Simulation summary

Formula & Symmetry & Case & Theory & Remark & Result & expt. \\
\hline
PtZrS4 & P2/m & (100) plane strained biaxially by +1.6% & PBE+D3(BJ) & - & V/N 20 Å³/atom & - \\
Hf2PbCaO6 & Amm2 & - & DFT-r2SCAN & - & average electron effective mass 0.77 m_0 & - \\
Cr5TaN6 & P-6m2 & P = 3 GPa & DFT-PBE & - & lattice parameter a 2.737 angstrom; length of lattice vector c 15.82 angstrom; mass per unit volume 8.497 g/cm³; mean nearest-neighbour (NN) spacing 2.044 angstrom; minimum first-shell distance around Cr 2.030 angstrom; longest Cr bond length in the first coordination shell 2.040 angstrom & - \\
Ni3LiF7 & C2/c & - & PBE+U & - & V/N 12 Å³/atom & - \\
ordered Mg0.5Zn0.5O & R3m & +1.5% biaxial (0001) strain at constant perpendicular cell length & rigid-ion Morse (force field) & - & E_strain 5.025 meV/atom; average in-plane stress (tensile positive) 4.368 GPa & - \\
RbCdScN2 & P-4m2 & - & DFT-PBE & - & wavenumber of the lowest-lying optical phonon at the Brillouin zone centre (negative if imaginary) 40.59 cm^-1; average electronic part of the relative permittivity 5.756; long-wavelength refractive index n∞ averaged over polarisation directions 2.399 & - \\
VMn2BiO7 & Cm & (001) plane strained biaxially by -2% & DFT-PBE & - & highest spin moment of any atom 3.575 Bohr magnetons; E_strain 8.289 meV/atom; average in-plane stress (tensile positive) -5.176 GPa & - \\
Al2GaPAs2 & P3m1 & (0001) plane strained biaxially by +1.5% & DFT-PBE & - & wavenumber of the lowest-lying optical phonon at the Brillouin zone centre (negative if imaginary) 68.27 cm^-1 & - \\
AlBN2 & Cm & (001) plane strained biaxially by +0.5% & DFT-PBE & doubtful & hole eff. mass (directional harmonic avg.) 0.966 m_0 & - \\
Sn2CuAg5 & Pmm2 & (001) plane strained biaxially by +1.5% & DFT-PBEsol & doubtful & E_strain 3.187 meV/atom & - \\
SiC & P3m1 & - & Tersoff (force field) & - & arithmetic mean of the Voigt and Reuss shear moduli 182.1 GPa; isotropic Young's modulus in the Voigt–Reuss–Hill (VRH) scheme 429.9 GPa; energy relative to the P63mc phase 0.00 meV/atom; νH 0.181; empirically predicted hardness HV 27.49 GPa; longitudinal wave speed cL in a polycrystal 12.05 km/s & SiC (P63mc): Poisson's ratio = 0.17 (ceramic, X-ray elastic constant from (2.0.15) plane, sintered, textured, X-ray diffraction under bending); SiC (phase not stated): shear modulus = 170 GPa (polycrystal, 298 K), Young's modulus = 480 GPa (whisker), hardness = 2500 kgf/mm², longitudinal speed of sound = 11.99 km/s (ceramic, armour-grade tile, density 3.152 g/cm3, ultrasonic) \\
wurtzite CdS & - & (0001) plane strained biaxially by +1.5% & DFT-PBE & - & lattice parameter a 4.267 angstrom; length of lattice vector c 6.748 angstrom; mass per unit volume 4.510 g/cm³; mean nearest-neighbour (NN) spacing 2.583 angstrom; minimum first-shell distance around S 2.583 angstrom; longest S bond length in the first coordination shell 2.587 angstrom & unstrained CdS (P63mc): density = 4.84 g/cm³ (300 K); unstrained CdS (wurtzite, P63mc): a = 4.16, c = 6.756 Å \\
zinc-blende InAs & - & (001) plane strained biaxially by -2.4% & PET-OMAD-S+D3(BJ) (machine-learned potential) & - & E_strain 7.188 meV/atom; average in-plane stress (tensile positive) -1.764 GPa & - \\
ZnCdBeTe3 & P3m1 & - & RPBE+D3 & doubtful: it includes the strain energy of another functional's geometry & heat of formation -0.3 eV per atom & - \\
rock-salt NbC & Fm-3m & at 3 GPa & MEAM (force field) & - & V/N 12 Å³/atom & NbC (Fm-3m) at ambient pressure: volume = 11.16 Å³/atom (diffraction) \\
Cd2AsCl & R3m & - & optB88-vdW & doubtful: the cell is unstable against strain in DFT & elastic tensor component C11 55.41 GPa; elastic tensor component C12 57.34 GPa; elastic tensor component C13 20.98 GPa; elastic tensor component C33 34.06 GPa; elastic tensor component C44 4.57 GPa & - \\